Calculated properties

1. epsilon-TaN (P-62m, #189): MS2 (remark: doubtful: the average over energy may be far from the value at the Fermi level itself, and can even change the other way) average DOS within approximately ±0.2 eV of the Fermi level 0.093 states/eV per atom
2. LuAlH6 (R-3m, #166), at 6 GPa: DFT (r2SCAN) (remark: doubtful) directional harmonic mean hole mass ⟨1/m_h*⟩⁻¹ 0.451 m_0
3. Mg4Ta2O9 (P321, #150): DFT (LDA) (remark: doubtful: it includes the strain energy of another functional's geometry) formation energy per atom -3.1 eV per atom
4. hexagonal Cr2N: CHGNet 0.3.0 (machine-learned potential) mean atomic volume 10 Å^3/atom; vs measured: volume 9.97 Å³/atom (diffraction)
5. InAl5As3Sb3 (P3m1): MS1 formation energy per atom -0.3 eV per atom
6. Ca2NCl (R-3m, #166), +4.5% shear strain between [1-100] and [11-20]: rVV10 calculated energy gap 2.1 eV
7. Ba3PtPd8 (R-3m, #166), on the lattice of Ca3PtPd8: DFT-PBEsol C33 256.2 GPa, C44 52.58 GPa, Poisson's ratio (Hill) 0.361, polycrystalline longitudinal elastic wave velocity v_l 4.619 km s⁻¹, v_t (polycrystal) 2.156 km s⁻¹, Debye temperature from elastic constants 276.5 K
8. TiPt9Cu2 (I4/mmm), I4/mmm order with 67% unlike pairs: DFT (r2SCAN) average DOS within approximately ±0.4 eV of the Fermi level 0.868 states/eV per atom, energy relative to the P4/mmm ordering 13.04 meV/atom
9. TiCoSi (F-43m, #216): SevenNet-l3i5 (machine-learned potential) bulk modulus 191 GPa
10. IrSi (P2_1/c, #14), +2.4% biaxial strain in the (001) plane: DFT (r2SCAN) mean atomic volume 14 Å^3/atom; vs measured: unstrained IrSi (Pnma): volume 13.99 Å³/atom (diffraction)
11. BaCaSnO4 (Cmc2_1, #36): GW (G0W0@HSE06) calculated energy gap 5.0 eV
12. La3Ir7Pd2 (R-3m, #166): DFT (r2SCAN) mean atomic volume 19 Å^3/atom